First-principles data

CaMgGeO4 [Pnma]; r2SCAN; formation energy: -2.69 eV per atom
HfH2S [P-3m1]; r2SCAN+rVV10; magnetic moment: 0.00 μB per atom
DyRu2Si2 [I4/mmm]; isotropic Eliashberg theory in r2SCAN; superconducting temperature by isotropic Eliashberg theory: 0.0 K
Cd2SiO5 [Imm2]; r2SCAN; density: 4.15 g/cm³; energy above competing phases: 147 meV/atom; cohesive energy: 4.30 eV/atom
CsCr2Te4 [P2/m]; r2SCAN (remark: the magnetic order is undecided); largest atomic moment: 3.11 μB; magnetisation: 0.26 T; size of the spin polarisation at Fermi level: 39 %; lead of parallel spins over the best other order: 0.0 meV per magnetic atom
CaMg2F6 [P-31m]; an optimally tuned hybrid; calculated band gap: 13.30 eV
Y4CuS3 [Cmmm]; HSE06 (remark: without scattering by electrons; metallic, and in good metals electrons carry most of the heat; the lattice part leaves out scattering by electrons, so may be too high); lattice thermal conductivity along a at 300 K by the Boltzmann equation in HSE06: 13.13 W/(m K); lattice thermal conductivity along b at 300 K by the Boltzmann equation in HSE06: 13.06 W/(m K); lattice thermal conductivity along c at 300 K by the Boltzmann equation in HSE06: 13.65 W/(m K); mean lattice thermal conductivity with one isotope of each element at 300 K by the Boltzmann equation in HSE06: 13.37 W/(m K); lattice thermal conductivity in its best direction at 300 K by the Boltzmann equation in HSE06: 13.65 W/(m K)
MoMn2B4 [Immm]; r2SCAN; formation energy: -0.45 eV per atom
A15 V3Ir, (210) face; r2SCAN; surface energy: 3.20 J/m²
Pb3S2Cl2 [C2/m]; HSE06 with spin-orbit coupling; inversion energy by HSE06 (negative if inverted): 1.99 eV; band gap by HSE06 with spin-orbit coupling: 1.92 eV; topological band gap by HSE06: 0.00 eV
SmCo2Ge2 [I4/mmm]; r2SCAN; density: 8.44 g/cm³; energy above competing phases: -47 meV/atom; states at Fermi level: 0.52 per eV per atom
Sm5Ir2Bi [I4/mcm]; r2SCAN; mean linear thermal expansion at 300 K in the full quasi-harmonic approximation by r2SCAN: 16.1 10⁻⁶/K; share of the positive part of the expansion at 300 K that modes with a negative Grüneisen parameter cancel, by r2SCAN: 0.00 %
pyrochlore Pt2In2O7; r2SCAN; formation energy: -1.29 eV per atom
Zn3Se2S [Cc]; r2SCAN; formation energy: -0.89 eV per atom
ordered Cd0.2Zn0.8Se [I-4]; HSE06; calculated least direct gap: 2.18 eV; vs experiment: Cd0.2Zn0.8Se (alloy, zincblende, F-43m): band gap 2.37 eV (film, 300 K, spectroscopic ellipsometry)
SrHf3N4 [P63/mmc]; PBEsol; density: 11.23 g/cm³; energy above competing phases: 7 meV/atom; states at Fermi level: 0.20 per eV per atom
BaPdGa [Pnma]; r2SCAN; redness a* less yellowness b*: -5.4
BeP2 [C2/c]; r2SCAN+rVV10; density: 2.50 g/cm³; energy above competing phases: -214 meV/atom; cohesive energy: 4.07 eV/atom; vs experiment: BeP2 (phase not stated): density 2.49 g/cm³
Ge(NH2)2F2 [C2/m]; r2SCAN+D4; magnetic moment: 0.00 μB per atom
TiVB2 [Amm2]; r2SCAN, harmonic; top of the phonon spectrum by r2SCAN: 793 cm⁻¹; lowest phonon among the waves that double the cell (negative if imaginary) by r2SCAN: 196 cm⁻¹; ratio of the lowest phonon gap's upper edge to its lower (1 if there is no gap) by r2SCAN: 1.35; harmonic heat capacity per volume at 298 K by r2SCAN: 2.882 MJ/(m³·K)
MgInON [Pca21]; r2SCAN; lattice thermal conductivity along a at 300 K by the Boltzmann equation in r2SCAN: 24.44 W/(m K); lattice thermal conductivity along b at 300 K by the Boltzmann equation in r2SCAN: 21.45 W/(m K); lattice thermal conductivity along c at 300 K by the Boltzmann equation in r2SCAN: 34.21 W/(m K); free path beyond which half of the heat is carried at 300 K by the Boltzmann equation in r2SCAN: 186.8 nm; mean lattice thermal conductivity with one isotope of each element at 300 K by the Boltzmann equation in r2SCAN: 27.47 W/(m K); share of the heat-carrying phonons' scattering that is by four-phonon collisions at 300 K by the Boltzmann equation in r2SCAN: 3.8 %
Ta3WSe2S6 [Imm2]; r2SCAN; least plasma energy over polarisations: 0.44 eV; ratio of the second-greatest to the greatest of the three principal plasma energies: 0.88; share of sunlight that a flat surface absorbs: 69 %; transmittance of daylight through a film 10 nm thick: 62 %; plasmonic quality −ε1/ε2 at 633 nm: 0.00; reflectance at 633 nm: 25 %
BaZn2(PO4)2 [P21/c]; Boltzmann equation in r2SCAN; share of the lattice thermal conductivity that is tunnelling between modes at 300 K by the Boltzmann equation in r2SCAN: 31.39 %; mean width of the phonons, as a share of their frequency, at 300 K by the Boltzmann equation in r2SCAN: 4.65 %
CuSi2P3 [Cc]; r2SCAN+rVV10; formation energy: -0.27 eV per atom
Ag6MoCl12 [R-3], (01-12) face; r2SCAN; surface energy: 0.15 J/m²
CdGaON [Pca21]; Boltzmann equation in r2SCAN; share of the lattice thermal conductivity that is tunnelling between modes at 300 K by the Boltzmann equation in r2SCAN: 1.16 %; ratio of the best direction's lattice thermal conductivity to the worst's at 300 K by the Boltzmann equation in r2SCAN: 1.38; lattice thermal conductivity in r2SCAN at 300 K in the worst direction: 12.2 W/(m K); mean width of the phonons, as a share of their frequency, at 300 K by the Boltzmann equation in r2SCAN: 0.95 %; mean lattice thermal conductivity at 300 K by the Boltzmann equation in r2SCAN: 14.08 W/(m K)
AlB2-type vanadium diboride; r2SCAN; formation energy: -0.77 eV per atom; vs experiment: formation enthalpy -203.9 kJ/mol (hexagonal)
AgGa3As2Te2 [P-4m2]; r2SCAN+rVV10; volume: 26.1 Å³ per atom
Sc4AsS2 [Cmcm]; r2SCAN; formation energy: -1.68 eV per atom
orthorhombic calcium metagermanate perovskite; r2SCAN; formation energy: -2.47 eV per atom; vs experiment: CaGeO3 (triclinic, P-1): formation enthalpy -2.6642 eV/atom (298 K)
BiRu2O6 [P-31m], (10-11) face; r2SCAN; surface energy: 0.83 J/m²
Cu2InGaTe4 [I-4]; Boltzmann equation in r2SCAN+rVV10; share of the lattice thermal conductivity that is tunnelling between modes at 300 K by the Boltzmann equation in r2SCAN: 1.06 %; ratio of the best direction's lattice thermal conductivity to the worst's at 300 K by the Boltzmann equation in r2SCAN: 1.07; lattice thermal conductivity in its worst direction at 300 K by the Boltzmann equation in r2SCAN: 8.10 W/(m K); mean width of the phonons, as a share of their frequency, at 300 K by the Boltzmann equation in r2SCAN: 1.21 %; mean lattice thermal conductivity at 300 K by the Boltzmann equation in r2SCAN: 8.50 W/(m K)